Simulation summary

r²SCAN predicts that Hf2Ir in I4/mmm has a density of states within about 0.2 eV of the Fermi level of 0.549 states/eV per atom, a mean Fermi velocity of 4.370 10⁵ m/s, a Drude plasma energy (mean over directions) of 4.098 eV, a Drude plasma energy (in the basal plane) of 3.867 eV, a Drude plasma energy (along c) of 4.524 eV and a resistivity times mean free path, ρλ (mean over directions) of 14.98 10⁻¹⁶ Ω m².
MEAM (force field) predicts that MnFe2Ni in I4/mmm (+2% biaxial strain in the (001) plane, other dimensions held) (remark: without LO-TO splitting) has a highest zone-center phonon frequency of 223 cm-1.
GGA-PBEsol gives double perovskite Ba2ScSbO6 (+2.25% biaxial strain in the (001) plane, other dimensions held) a static dielectric constant of 30.0. As measured, unstrained Ba2ScSbO6 (tetragonal) has a static permittivity of 24.3 (at 1 MHz).
HSE predicts that Ti2V4CN5 in P3m1 (on the lattice of Ti2W4CN5) has a density of states within about 0.4 eV of the Fermi level of 0.138 states/eV per atom, a spin polarisation near the Fermi level of -31.29 % and a largest spin moment on one atom of 0.949 μB.
PET-OMAD-S (machine-learned potential) gives stannite Cu2HgGeTe4 in I-42m a volume of 28.2 Å³/atom.
HSE predicts that ZrHfAlC in P-3m1 has a formation energy of -0.80 eV/atom.
HSE12s predicts that HfAu5Al in P4/mmm has a calculated band gap of 0.00 eV.
HSE predicts that Ba2AlNbO6 in Fm-3m (-2.4% uniaxial strain along [111]) has a calculated smallest direct gap of 4.383 eV.
GGA-PBEsol gives ordered Mg0.25Hg0.5Zn0.25Se in R3m a volume of 26.5 Å³/atom.
GGA-PBEsol predicts that V2WRu in Fm-3m (at 3 GPa) has a lowest optical phonon at the zone centre (negative if imaginary) of 209.2 cm⁻¹.
GGA-PBEsol gives ordered Sc0.5Al0.5N in Pmc21 a lattice constant a of 3.398 Å, a lattice constant b of 6.103 Å, a lattice constant c of 4.513 Å, a density of 3.547 g/cm³ and a mean distance to the nearest neighbour of 1.938 Å.
DFT-LDA predicts that MgHgZn2S4 in P3m1 has a formation energy of -0.86 eV/atom.
r²SCAN predicts that Na2SnCd2Te4 in C2/m has a calculated smallest direct gap of 1.211 eV.
optB86b-vdW gives ScSn2 in Cmcm (remark: doubtful: it includes the strain energy of another functional's geometry) a formation energy of -0.54 eV/atom.
HSE gives Ca2CdSO6 in R-3 a lowest optical phonon at the zone centre (negative if imaginary) of 131.6 cm⁻¹.
AM05 predicts that Sr3CaRuN4 in P1 (remark: doubtful: it includes the strain energy of another functional's geometry) has a formation energy of -0.74 eV/atom.
r²SCAN gives BaSr2NiO4 in C2/c a highest zone-centre vibration of the computed cell of 632.5 cm⁻¹, a largest spin moment on one atom of 1.371 μB and an energy of mixing from Ba3NiO4 and Sr3NiO4 in the R-3c structure of 19.43 meV/atom.
GGA-PBEsol gives In2Ga3Al2P7 in R3m (remark: doubtful) a mean electronic relative permittivity of 10.18, a mean lattice thermal conductivity at 300 K of 23.18 W/(m K), a lattice thermal conductivity across the c axis at 300 K of 27.77 W/(m K), a lattice thermal conductivity along the c axis at 300 K of 14.01 W/(m K), a mean lattice thermal conductivity at 300 K with a single isotope of each element of 23.54 W/(m K) and a long-wavelength refractive index (mean over directions) of 3.191.
r²SCAN-L gives Ag2GaBSe4 in I-4 (on the lattice of Ag2InBSe4) a calculated smallest direct gap of 0.922 eV.
vdW-DF-cx predicts that Cd5Se4Te in R3m has a volume of 29.9 Å³/atom.
r²SCAN predicts that NiIr3Co4 in C222 has a mean distance from Ni to its 12 nearest neighbours of 2.581 Å.
HSE gives MoRu3Al2 in P4/mmm an elastic constant C33 of 422.5 GPa, an elastic constant C44 of 126.3 GPa, a Poisson's ratio (Hill average) of 0.299, a longitudinal speed of sound in a polycrystal of 6.580 km/s, a transverse speed of sound in a polycrystal of 3.525 km/s and an elastic Debye temperature of 491.0 K.
HSE12s gives Y2CuAl in P4/mmm a density of states within about 0.2 eV of the Fermi level of 0.516 states/eV per atom, a mean Fermi velocity of 4.304 10⁵ m/s, a shear modulus (Hill average) of 41.25 GPa, a Young's modulus (Hill average) of 102.2 GPa, an elastic constant C11 of 106.2 GPa and an elastic constant C12 of 35.93 GPa.
DD-RSH-CAM gives scheelite-type ScVO4 in I41/a a calculated band gap of 5.09 eV. Experimentally, ScVO4 (I41/amd) has an optical gap of 3.49 eV (77 K, lowest band of the luminescence excitation spectrum).